Ag2Te (P21/c): calculated and measured properties

### Volume
| source | value | notes |
|---|---|---|
| HSE06 | 25.56 Å³/atom | calculated |
| PBE | 26.06 Å³/atom | calculated |
| expt. | 22.61 Å³/atom | diffraction |

### Formation energy
| source | value | notes |
|---|---|---|
| HSE06 | -0.168 eV/atom | calculated |
| PBE | -0.043 eV/atom | calculated |
| expt. | -37.3 kJ/mol, or -0.129 eV per atom | formation enthalpy |
| expt. | -36 kJ/mol, or -0.124 eV/atom | formation enthalpy, 298.15 K |
| expt. | -37.24 kJ/mol, or -0.1287 eV/atom | formation enthalpy |
| expt. | -37.22 kJ/mol, or -0.1286 eV/atom | formation enthalpy, tabulated standard enthalpy of formation |

### Density
| source | value | notes |
|---|---|---|
| HSE06 | 7.23 g/cm³ | calculated |
| PBE | 7.29 g/cm³ | calculated |
| expt. | 8.4 g/cm³ | hessite, monoclinic, specific gravity of mineral |
| expt. | 8.5 g/cm³ | hessite |
| expt. | 8.32 g/cm³ | - |

### Band gap
| source | value | notes |
|---|---|---|
| HSE06 | 0.74 eV | calculated |
| expt. | 0.03 eV | p-type sample, from transport analysis assuming acoustic phonon scattering (r = 0) |
| expt. | 0.06 eV | - |

### Cohesive energy
| source | value | notes |
|---|---|---|
| PBE | 2.53 eV/atom | calculated |
| expt. | 2.82 eV per atom | heats of formation |